Rh7Zr3Si4 [C2/m, No. 12] was studied in r2SCAN, where its crystallographic density Dx equals 8.68 g/cc, its E_hull (compound itself excluded from the hull) equals -9 meV/atom, its E_coh equals 6.33 eV/atom and its density of states at the Fermi level equals 0.47 per eV per atom.
Within HSE06, Th2S3-type Ti2O3 [Pnma] is found to have an average volume per atom of 8.9 Å^3/atom. When Ti2O3 (R-3c) is measured, the volume is 10.53 Å³/atom (diffraction).
Within r2SCAN, the (210) surface of CuRhSnS4 [P4122] is found to have a surface energy per unit area of 0.80 J/m2.
Within r2SCAN, InBiBa2O6 [Fm-3m, No. 225] is found to have a crystallographic density Dx of 7.61 g/cc, an E_hull (compound itself excluded from the hull) of -29 meV/atom and an E_coh of 4.72 eV/atom.
Within r2SCAN, TaMn2Se6 [P-31m, No. 162] is found to have a maximum local magnetic moment of 3.61 Bohr magnetons, a saturation magnetization of 0.39 T, a magnitude of the spin polarization at the Fermi level of 100 % and an energy of the lowest non-ferromagnetic order relative to the ferromagnetic state of 17 meV per magnetic atom.
CaV2O6 (calcium metavanadate) [C2/m, No. 12] was studied in r2SCAN, where its STH level depth equals 1.40 eV, its energy gain upon hole self-trapping equals 0.50 eV and its depth of the small hole polaron state localised on oxygen equals 1.40 eV.
Within r2SCAN+rVV10, γ-MoBi2O6 is found to have an average volume per atom of 13.5 Å^3/atom. As measured, it has a volume of 13.59 Å³/atom (diffraction).
Within r2SCAN, TcTi15S32 [Cm, No. 8] is found to have a ΔHf of -1.42 eV/atom.
Within QSGW with the vertex, MgCaGe [Pnma, No. 62] is found to have a bandgap Eg (QSGW + vertex) of 0.54 eV and a lowest direct QP bandgap (QSGW incl. vertex correction) of 0.65 eV.
Ta5N6 [P63/mcm, No. 193] was studied in r2SCAN, where its degree of elongation of the equilibrium particle shape equals 1, its Wulff shape flatness equals 1.02, its weighted surface energy of the Wulff shape equals 2.184 J/m2, its energy of formation of a 5 nm nanocrystal equals -1.120 eV/atom and its sphericity Ψ of the equilibrium particle shape equals 0.95.
The (001) surface of scheelite-type ScVO4 [I41/a] was studied in r2SCAN, where its surface energy per unit area equals 0.70 J/m2.
In2GeTe [I-42d] was studied in r2SCAN+rVV10, where its bulk modulus B equals 45 GPa.
Within a hydrogen-like model (on r2SCAN+rVV10's band mass), potassium in an interstitial position in Sb8Se9S3 [P-1, No. 2] (remark: a hydrogen-like estimate) is found to have a donor level below the CBM of 0.00 eV and a trap depth of the deepest defect level, relative to the nearest band edge of 0.00 eV.
a Zn9Ir2Nd(110) slab [I41/amd, No. 141] was studied in r2SCAN, where its workfunction equals 3.82 eV.
Within r2SCAN, Cu2HfP2 [P-3m1, No. 164] is found to have a crystallographic density Dx of 8.03 g/cc, an E_hull (compound itself excluded from the hull) of -64 meV/atom, an E_coh of 4.90 eV/atom and a density of states at the Fermi level of 0.10 per eV per atom.
Within r2SCAN+rVV10, wurtz-stannite CdLi2GeS4 is found to have a crystallographic density Dx of 3.23 g/cc, an E_hull (compound itself excluded from the hull) of -11 meV/atom and an E_coh of 3.60 eV/atom.
The (31-2) surface of Sc4TaN5 [C2/m] was studied in r2SCAN (remark: on (31−2), next to N and Sc), where its dissociative adsorption barrier of gas-phase H2 (r2SCAN) equals 0.49 eV, its energy barrier for H2 dissociation from the molecularly adsorbed state (r²SCAN) equals 0.59 eV, its r2SCAN transition-state energy for H2 dissociation equals 0.49 eV and its adsorption energy ΔE_ads of H2 dissociated into neighboring fragments, calculated with r2SCAN equals 0.35 eV.
Sn3Ba2O8 [C2/m, No. 12] was studied in r2SCAN (on a learned potential's structures, which DFT didn't relax again where its forces were small, with any size correction from that potential's own relaxations), where its Em(V_O) along the lowest-barrier path equals 0.68 eV.
Within r2SCAN, ZnMnSb [P21/m, No. 11] is found to have a net magnetization of 0.00 μB per atom.
D022 hafnium trialuminide was studied in r2SCAN, where its bulk modulus B equals 114 GPa.
Sulfur incorporated on the silicon sublattice in 4H-carborundum [P63mc, No. 186] was studied in the study of a defect (r2SCAN, against HSE06's band edges), where its defect formation enthalpy at mid-gap EF under the growth conditions most favourable to the defect equals 4.85 eV and its mid-gap defect formation energy minimised over sites and allowed chemical potentials equals 4.85 eV.
Ag2BaGe2 [I4/mmm, No. 139] was studied in PBEsol, where its bulk modulus B equals 69 GPa.
CdZn2Se3 [Cmc21] was studied in r2SCAN+rVV10, where its bulk modulus B equals 63 GPa.
Ni2ZrGe [P63/mmc] was studied in r2SCAN (remark: the magnetic order is undecided), where its maximum local magnetic moment equals 0.12 Bohr magnetons, its saturation magnetization equals 0.05 T, its magnitude of the spin polarization at the Fermi level equals 34 % and its energy of the lowest non-ferromagnetic order relative to the ferromagnetic state equals 1 meV per magnetic atom.
PbPd6Li [P63/mmc, No. 194] was studied in r2SCAN, where its ΔHf equals -0.24 eV/atom.
Within r2SCAN+rVV10, Ta2Se [P4/nmm, No. 129] is found to have a crystallographic density Dx of 12.94 g/cc, an E_hull (compound itself excluded from the hull) of -4 meV/atom, an E_coh of 7.00 eV/atom and a density of states at the Fermi level of 0.62 per eV per atom.
The (0001) facet of InS (indium(II) sulfide) [R3m, No. 160] was studied in r2SCAN+rVV10, where its surface energy per unit area equals 0.13 J/m2.
MnKP3O9 [P-6c2, No. 188] was studied in r2SCAN+U, where its calculated energy gap equals 4.43 eV.
Within r2SCAN, ZrNiP2 [P4/nmm] is found to have a ΔHf of -1.03 eV/atom.
Ni4MgO8 [R-3m, No. 166] was studied in r2SCAN, where its G-modulus equals 72 GPa and its Young modulus equals 180 GPa.
CuSi2P3 [Cc] was studied in r2SCAN, where its average volume per atom equals 17.8 Å^3/atom.
The (010) surface of HfMoO4 [Cmmm] was studied in r2SCAN+rVV10, where its surface energy per unit area equals 1.26 J/m2.